Computed values

crystal; symmetry; case; theory; remark; result; measured
NbTaCN; #5; -; PBE; -; "density 11.07 g/cm³; mean distance to the nearest neighbour 2.242 Å; lattice constant a 6.012 Å; lattice constant b 10.41 Å; lattice constant c 6.486 Å; β of the conventional cell 117.6 °"; -
MgSnO3; R32; -; r2SCAN; -; "density 5.640 g/cm³; mean distance to the nearest neighbour 2.041 Å; lattice constant a 5.240 Å; lattice constant c 14.19 Å; mean distance from the Mg site to its 6 nearest neighbours 2.116 Å"; -
WTeReS9; #156; -; PBEsol; -; "density 3.798 g/cm³; mean distance to the nearest neighbour 2.259 Å; lattice constant a 6.735 Å; lattice constant c 8.749 Å; mean distance from the S site to its 2 nearest neighbours 2.542 Å"; -
In2Al2As3P; P1; -; r2SCAN; -; "density 4.509 g/cm³; mean distance to the nearest neighbour 2.473 Å; lattice constant a 7.148 Å; lattice constant b 7.149 Å; lattice constant c 8.249 Å"; -
GaIn2As3; #156; -; PBEsol; -; "density 5.494 g/cm³; mean distance to the nearest neighbour 2.543 Å; lattice constant a 4.207 Å; lattice constant c 10.34 Å; mean distance from the As site to its 4 nearest neighbours 2.580 Å"; -
PbZn2N2; P2/m; -; r2SCAN; -; "density 8.157 g/cm³; mean distance to the nearest neighbour 2.103 Å; lattice constant a 4.111 Å; lattice constant b 3.333 Å; lattice constant c 5.667 Å; β of the conventional cell 106.4 °"; -
matlockite-type yttrium oxychloride; -; -; PBE; -; "density 4.516 g/cm³; mean distance to the nearest neighbour 2.531 Å; lattice constant a 3.909 Å; lattice constant c 6.755 Å; mean distance from the Y site to its 4 nearest neighbours 2.251 Å"; a = 3.903, c = 6.597 Å (PbFCl type)
4H hexagonal silver; -; started as P63/mmc; r2SCAN; -; "density 10.34 g/cm³; mean distance to the nearest neighbour 2.891 Å; lattice constant a 2.891 Å; lattice constant c 9.572 Å; shortest distance from Ag to another atom 2.891 Å"; "a = 2.886, c = 10 Å (diffraction); Ag (Fm-3m): density 10.49 g/cm³ (at STP)"
MgPd2Ti; #123; -; PBEsol; -; "density 7.552 g/cm³; mean distance to the nearest neighbour 2.699 Å; lattice constant a 3.101 Å; lattice constant c 6.516 Å; mean distance from the Mg site to its 10 nearest neighbours 2.862 Å"; -
Al2AgCu; P-6m2; -; PBEsol; -; "density 6.300 g/cm³; mean distance to the nearest neighbour 2.618 Å; lattice constant a 2.854 Å; lattice constant c 8.424 Å; mean distance from the Al site to its 12 nearest neighbours 2.764 Å"; -
Zn3As2 (zinc arsenide); #206; +2% biaxial strain in the (001) plane; PBE; -; "density 5.330 g/cm³; mean distance to the nearest neighbour 2.496 Å; shortest distance from As to its first shell of neighbours 2.479 Å; longest distance from As to its first shell of neighbours 2.600 Å; strain normal to the (001) plane -2.298 %"; unstrained Zn3As2 (tetragonal): density 5.528 g/cm³
ordered Hf0.25Zr0.75O2; #221; -; PBEsol; -; "density 7.440 g/cm³; mean distance to the nearest neighbour 2.187 Å; lattice constant a 5.059 Å; mean distance from the Hf site to its 8 nearest neighbours 2.186 Å"; -
antiperovskite MgCCo3; -; -; PBE; -; "density 6.598 g/cm³; mean distance to the nearest neighbour 2.042 Å; lattice constant a 3.771 Å; mean distance from the Co site to its 2 nearest neighbours 1.886 Å"; a = 3.802 Å (powder X-ray diffraction)
HfAl2CaO6; #155; -; r2SCAN; -; "density 6.260 g/cm³; mean distance to the nearest neighbour 1.930 Å; lattice constant a 5.199 Å; lattice constant c 12.53 Å; mean distance from the Ca site to its 12 nearest neighbours 2.616 Å"; -
NbV3Li3O8; #166; -; PBE; not the ground state; "density 4.322 g/cm³; mean distance to the nearest neighbour 2.060 Å; lattice constant a 5.911 Å; lattice constant c 15.03 Å; mean distance from the V site to its 6 nearest neighbours 2.062 Å"; -
A-type yttrium oxide; #164; -; PBEsol; -; "density 5.660 g/cm³; mean distance to the nearest neighbour 2.257 Å; lattice constant a 3.637 Å; lattice constant c 5.784 Å; mean distance from the Y site to its 7 nearest neighbours 2.356 Å"; Y2O3 (Ia-3): density 5061 kg/m³ (single crystal, 300 K)
VTiO3; #161; -; LDA; not the ground state; "density 5.117 g/cm³; mean distance to the nearest neighbour 1.949 Å; lattice constant a 4.876 Å; lattice constant c 13.88 Å; mean distance from the V site to its 6 nearest neighbours 1.975 Å"; -
La3Pb; Pm-3m; -; PBEsol; -; "density 8.371 g/cm³; mean distance to the nearest neighbour 3.524 Å; lattice constant a 4.983 Å; mean distance from the Pb site to its 12 nearest neighbours 3.524 Å"; -
wurtzite aluminum phosphide; -; -; PBE; -; "density 2.307 g/cm³; mean distance to the nearest neighbour 2.382 Å; lattice constant a 3.886 Å; lattice constant c 6.379 Å; mean distance from the Al site to its 4 nearest neighbours 2.384 Å"; AlP (cubic, F-43m): density 2.4 g/cm³ (300 K)
Ge5As3; #123; P4/mmm order with 58% unlike pairs; PBE; -; "density 6.061 g/cm³; mean distance to the nearest neighbour 2.714 Å; lattice constant a 5.448 Å; lattice constant c 5.427 Å"; -
cubic perovskite barium titanate; -; -; PBEsol; -; "density 6.176 g/cm³; mean distance to the nearest neighbour 2.151 Å; lattice constant a 3.973 Å; mean distance from the Ba site to its 12 nearest neighbours 2.809 Å"; density 6 g/cm³ (cubic perovskite, approximate), a = 3.98 Å (perovskite (E2_1), indexed as cubic perovskite type)
Au5HCl4; #139; -; r²SCAN+D3(BJ); -; "density 7.927 g/cm³; mean distance to the nearest neighbour 2.188 Å; lattice constant a 10.88 Å; lattice constant c 3.990 Å; mean distance from the Cl site to its 2 nearest neighbours 2.439 Å"; -
NbWVO6; #8; -; PBE; -; "density 6.616 g/cm³; mean distance to the nearest neighbour 1.978 Å; lattice constant a 14.83 Å; lattice constant b 2.913 Å; lattice constant c 4.932 Å; β of the conventional cell 93.52 °"; -
rock salt tantalum carbide; -; -1% biaxial strain in the (001) plane; PBE; -; "density 14.52 g/cm³; mean distance to the nearest neighbour 2.217 Å; shortest distance from C to its first shell of neighbours 2.217 Å; longest distance from C to its first shell of neighbours 2.245 Å; strain normal to the (001) plane 0.274 %"; unstrained TaC (cubic, Fm-3m): density 14.65 g/cm³ (single crystal, 298 K)
L12 TaCo3; Pm-3m; +1.5% biaxial strain in the (110) plane; PBEsol; -; "density 12.50 g/cm³; mean distance to the nearest neighbour 2.521 Å; shortest distance from Ta to its first shell of neighbours 2.521 Å; longest distance from Ta to its first shell of neighbours 2.582 Å; strain normal to the (110) plane -0.892 %"; unstrained TaCo3 (α, Cu3Au type, Pm-3m): density 12.25 g/cm³ (X-ray density, metastable phase, X-ray diffraction)
ZrTaC2; R-3m; -; PBEsol; -; "density 10.45 g/cm³; mean distance to the nearest neighbour 2.254 Å; lattice constant a 3.211 Å; lattice constant c 15.81 Å; mean distance from the Zr site to its 6 nearest neighbours 2.317 Å"; -
In4BSb5; Cm; -; PBE; -; "density 5.572 g/cm³; mean distance to the nearest neighbour 2.646 Å; lattice constant a 14.84 Å; lattice constant b 4.471 Å; lattice constant c 11.04 Å; β of the conventional cell 118.6 °"; -
In3Ni2; #164; -; PBEsol; -; "density 8.896 g/cm³; mean distance to the nearest neighbour 2.614 Å; lattice constant a 4.344 Å; lattice constant c 5.275 Å; mean distance from the Ni site to its 11 nearest neighbours 2.738 Å"; a = 4.39, c = 5.3 Å (δ', D5_13)
NiSe (nickel selenide); #216; -; rev-vdW-DF2; -; "density 6.119 g/cm³; mean distance to the nearest neighbour 2.298 Å; lattice constant a 5.307 Å; shortest distance from Ni to another atom 2.298 Å"; NiSe (mäkinenite, R3m): density 7.23 g/cm³
HfNb2N3; P-3m1; -; PBEsol; -; "density 10.45 g/cm³; mean distance to the nearest neighbour 2.204 Å; lattice constant a 3.118 Å; lattice constant c 7.671 Å; mean distance from the Hf site to its 6 nearest neighbours 2.209 Å"; -
CdMgSSe; P3m1; -; PBE; -; "density 3.898 g/cm³; mean distance to the nearest neighbour 2.536 Å; lattice constant a 4.215 Å; lattice constant c 13.72 Å; mean distance from the Mg site to its 4 nearest neighbours 2.534 Å"; -
Cd3Se2Te; #71; -; PBE; -; "density 6.847 g/cm³; mean distance to the nearest neighbour 2.851 Å; lattice constant a 4.099 Å; lattice constant b 5.895 Å; lattice constant c 12.50 Å; mean distance from the Cd site to its 6 nearest neighbours 2.933 Å"; -